Computed values

Tl$_2$SnPbI$_6$ [No. 83] by HSEsol -> calculated bandgap 1.6 eV
Heusler LuCu$_2$In, at 10 GPa by DFT (PBE) -> calculated bandgap 0.0 eV
CaMnSn [No. 129] by WC (remark: not the ground state) -> calculated bandgap 0.0 eV
K$_2$HgO$_2$ [No. 139], -0.5% uniaxial strain along [110] by HSE06@PBE -> calculated bandgap 3.6 eV
TiNb$_3$Mo$_2$C$_3$ [No. 156] by DFT (r2SCAN) -> calculated bandgap 0.0 eV
RbBe$_2$BO$_3$F$_2$ [No. 155] by PW91 -> calculated bandgap 6.2 eV [experimental value: optical gap = 8.18 eV (UV absorption edge)]
Ba$_2$LaNbO$_6$ [No. 38], at 7.5 GPa by DFT (PBEsol) -> calculated bandgap 1.3 eV
BaGeO$_3$ (barium germanate) [No. 155], on the lattice of PbGeO3 by DFT (PBE) -> calculated bandgap 1.4 eV